| Compound | Symmetry | Case | Method | Remark | Result | measured |
|---|---|---|---|---|---|---|
| ZnCd7SeTe7 | Cm, no. 8 | sulfur at the tellurium position (site 3 of 7), 1 out of 21 | GGA-PBEsol | - | substitution energy -0.42 eV | - |
| Sn2Co4ScGe4(001) surface | I-42m, no. 121 | film thickness 8.3 Å | r2SCAN+rVV10 | - | surface energy γ 1.59 J/m2 | - |
| RhAg2Cl6 | R-3, no. 148 | ultrathin sheet, 2L | r2SCAN+D3(BJ)-ATM+SOC | - | cleavage energy Ecl 0.21 J/m2 | - |
| AgRhTe4(100) surface | P2/m, no. 10 | film thickness 15.4 Å | r²SCAN | - | surface energy γ 0.29 J/m2 | - |
| InCu3 | P6_3/mmc, no. 194 | mercury at the indium position, 1 out of 6 | r²SCAN | - | mean density of states in a window of roughly ±0.4 eV centred on EF 0.307 states/eV per atom | - |
| TiZrHf2N4(11-20) surface | R-3m, no. 166 | film thickness 4.7 Å | GGA-PBEsol | - | mean density of states in a window of roughly ±0.2 eV centred on EF 0.593 states/eV per atom | - |
| SnAg2Pd3 | Cmmm, no. 65 | - | GGA-PBEsol | - | Debye temperature ΘD from the average sound velocity 281.8 K | - |
| CoMgF5 | C2/c, no. 15 | neutral vacancy on the fluorine sublattice (site 3 of 3), calculated in a cell of 28 atoms | r2SCAN0 | not the ground state; doubtful | computed largest gap near EF 1.486 eV | - |
| YHBr2 | R3m | neutral H interstitial, 28-atom cell | r2SCAN+D3(BJ) | - | max. displacement of host atoms 0.373 Å | - |
| Sn2Al3PtCa3 | - | thin (10-10)-oriented layer, ≈12-Å-thick layer with the outermost Ca substituted by Mg, indices in the ordered crystal's lattice basis | GGA-PBEsol | - | WF 4.20 eV | - |
| ordered Hf0.25Ti0.75Zn2 | P3m1, no. 156 | neutral vacancy on the titanium sublattice (next to 3 Hf, 1 Ti and 12 Zn), 36-site supercell, all Δμ = 0 relative to the elemental phases | AM05 | doubtful: it includes the strain energy of another functional's geometry | formation enthalpy 2.94 eV | - |
| Mo2TaZrS8 | Pmm2, no. 25 | bismuth at the molybdenum position (site 1 of 2), 1 out of 4 | r2SCAN+SOC | doubtful: it includes the strain energy of another functional's geometry | substitution energy 4.19 eV | - |
| B19 AuTi | - | - | PBEsol+SOC | - | mean density of states in a window of roughly ±0.4 eV centred on EF 1.006 states/eV per atom; maximum local spin moment 0.679 μB; maximum absolute local orbital moment 0.002 μB | ordered moment = 0.15 μB (for Ti, at 2 K, by neutron diffraction, on a polycrystal) |
| InZnMoF6 | P312, no. 149 | neutral indium interstitial, calculated in a cell of 27 atoms | HSE | - | computed largest gap near EF 2.634 eV; maximum local spin moment 1.980 μB | - |
| Cu2BeBr4(100) surface | I-42m, no. 121 | film thickness 8.4 Å | GGA-PBEsol | - | ionization potential 5.69 eV | - |
| NbTaCAs | P6_3mc, no. 186 | tungsten at the tantalum position, 1 out of 8 | LDA | - | mean density of states in a window of roughly ±0.4 eV centred on EF 0.361 states/eV per atom | - |
| SnIn4Mg4(001) surface | I4/mmm, no. 139 | film thickness 8.8 Å | HSEsol | - | computed electronic band gap 0.00 eV | - |
| La3Co | Pnma | (001) surface, 16.2 Å film | r2SCAN+rVV10 | - | computed electronic band gap 0.00 eV | bulk La3Co (D0_11, Pnma): band gap = 0 eV (a metal, no gap) |
| Bi2Te3SeCl8 | P1, no. 1 | - | HSE06+D3 | - | computed electronic band gap 1.78 eV | - |
| CrF5 | Pbcm | - | r2SCAN+rVV10 | doubtful | computed largest gap near EF 1.061 eV; computed gap between the highest occupied and lowest unoccupied levels 0.572 eV | - |
| PtNbGe | P2_1/m, no. 11 | - | GGA-PBEsol | - | Debye temperature ΘD from the average sound velocity 326.2 K | - |
| GaCo2Fe | Fm-3m, no. 225 | platinum at the iron position, 1 out of 8 | PBEsol+DMFT | - | largest persistent d-electron local moment in the paramagnet 2.619 μB; maximum instantaneous local moment of a d shell 2.818 μB | - |
| SnTa2 | I4/mmm, no. 139 | - | HSE | - | computed electronic band gap 0.00 eV | - |
| NiPt2Fe | P4/mmm, no. 123 | - | PBEsol+DMFT | - | largest persistent d-electron local moment in the paramagnet 2.764 μB; maximum instantaneous local moment of a d shell 2.940 μB | - |
| V3Ba2O9 | P2_1, no. 4 | strontium at the barium position (10-fold site), 1 out of 4 | AM05 | doubtful: it includes the strain energy of another functional's geometry | substitution energy 0.16 eV | - |
| NiNbTe5 | Cmcm, no. 63 | ultrathin sheet, layer number N = 1 | r2SCAN+D3(BJ) | - | computed electronic band gap 0.00 eV | - |
| ordered Hf0.4Zr0.6Se2 | C2/m, no. 12 | ultrathin sheet, layer number N = 1 | r2SCAN+D3(BJ)-ATM | - | ionization potential 5.94 eV | - |
| W3Ti2Hf3C4 | P3m1, no. 156 | neutral titanium-on-hafnium antisite defect (site 3 of 3), calculated in a cell of 48 atoms | SG4 | doubtful: the cells may differ in a second way, such as a distortion that only some of them made, so their differences needn't come from the stated change | mean density of states in a window of roughly ±0.4 eV centred on EF 0.741 states/eV per atom | - |
| IrCaB(100) surface | C2/m, no. 12 | film thickness 10.4 Å | r2SCAN+SOC | doubtful: it includes the strain energy of another functional's geometry | surface energy γ 1.91 J/m2 | - |
| AgCuSb2S4 | Pmn2_1, no. 31 | - | GGA-PBEsol | - | mean atomic volume 21.2 Å³/atom | - |
| SnLa3Sb2 | Immm, no. 71 | neutral vacancy on the tin sublattice, calculated in a cell of 30 atoms | GGA-PBEsol | - | mean density of states in a window of roughly ±0.4 eV centred on EF 0.543 states/eV per atom | - |
| L21 SnCuRh2(110) surface | - | film thickness 8.7 Å | GGA-PBEsol | - | surface energy γ 1.82 J/m2 | - |